PtTeBr2 (P-1, no. 2), start: r²SCAN by GW (G0W0 from r2SCAN) => calculated Eg 1.34 eV
BiSe2 (C2/m, no. 12) by hybrid DFT (HSE06) => calculated Eg 1.17 eV
MgCdZn2Te4 (I-42m, no. 121) by hybrid DFT (HSE06) => calculated Eg 2.24 eV
ordered Cd0.5Zn0.5Sb (P212121, no. 19) by hybrid DFT (HSE06) => calculated Eg 0.47 eV
CaCuSn (P63/mmc, no. 194) by DFT (r2SCAN) => calculated Eg 0.00 eV
RbNa2P (Pmmn, no. 59) by hybrid DFT (HSE06) => calculated Eg 0.86 eV
ferroelectric LiTaO3 by an optimally tuned hybrid with spin-orbit coupling => calculated Eg 5.94 eV; vs measured: band gap 4.53 eV (powder, diffuse reflectance)
Ba2CdAs2 (Cmc21) by DFT (r2SCAN) => calculated Eg 0.78 eV
delafossite LuAgO2 by hybrid DFT (HSE06) => calculated Eg 3.52 eV
Al17O21N3 (P1, no. 1) by r2SCANh => calculated Eg 5.89 eV
Tl2P2S6 (Immm, no. 71) by hybrid DFT (HSE06) => calculated Eg 2.63 eV
SrCaMn(PO4)2 (P-1, no. 2) by r2SCAN+U => calculated Eg 4.51 eV
GdTe3 (Cmcm, no. 63) by r2SCAN+rVV10 => calculated Eg 0.00 eV
GeSiSe3 (P21/c, no. 14) by hybrid DFT (HSE06) => calculated Eg 2.40 eV
ordered TiGe0.75Si0.25 (P21/m, no. 11) by DFT (r2SCAN) => calculated Eg 0.00 eV
In2GeTe (I-42d, no. 122) by evGW0 => calculated Eg 0.48 eV
orthorhombic Ca2Si by hybrid DFT (HSE06) => calculated Eg 0.68 eV; vs measured: band gap 0.9 eV (298 K, from conductivity slope or optical absorption edge, not stated which)
SnAs4S7 (P-3m1) by HSE06+D3 => calculated Eg 0.72 eV
SrZrO3 (Pnma, no. 62) by hybrid DFT (HSE06) => calculated Eg 5.33 eV
ZrMn4Ga4Al4 (I4/mmm, no. 139) by DFT (r2SCAN) => calculated Eg 0.00 eV
CsTlSiS3 (C2/m, no. 12) by hybrid DFT (HSE06) => calculated Eg 3.41 eV
Y3AgN (Imma, no. 74) by hybrid DFT (HSE06) => calculated Eg 0.00 eV
Ba2Ag2Te3 (C2/m, no. 12) by DFT (r2SCAN) => calculated Eg 1.62 eV
Li4InSbO6 (C2, no. 5) by DFT (r2SCAN) => calculated Eg 3.82 eV
Ta8Al (I4/mmm) by r2SCAN+D4 => calculated Eg 0.00 eV
Nb5Se2 (I4/mmm, no. 139) by rev-vdW-DF2 => calculated Eg 0.00 eV
AgZn2InS4 (I-42m, no. 121) by hybrid DFT (HSE06) => calculated Eg 2.21 eV; vs measured: Ag0.5In0.5ZnS2 (alloy): optical gap 1.95 eV (solid solution of ZnS and AgInS2)
Li2EuGeSe4 (I-42m, no. 121) by hybrid DFT (HSE06) => calculated Eg 1.80 eV
NaPr3Ge4O13 (P-1) by DFT (r2SCAN) (remark: 4f levels left out) => calculated Eg 4.16 eV
Ba5Nb4O15 (P-3m1) by HSEsol => calculated Eg 4.22 eV; vs measured: band gap 3.78 eV (powder, diffuse reflectance)
MnTi2S6 (P-31m, no. 162) by hybrid DFT (HSE06) => calculated Eg 0.73 eV
Cd2ZnSe3 (Imm2, no. 44) by hybrid DFT (HSE06) => calculated Eg 1.65 eV; vs measured: Cd2ZnSe3 (alloy, P63mc): band gap 1.99 eV (295 K, photoluminescence)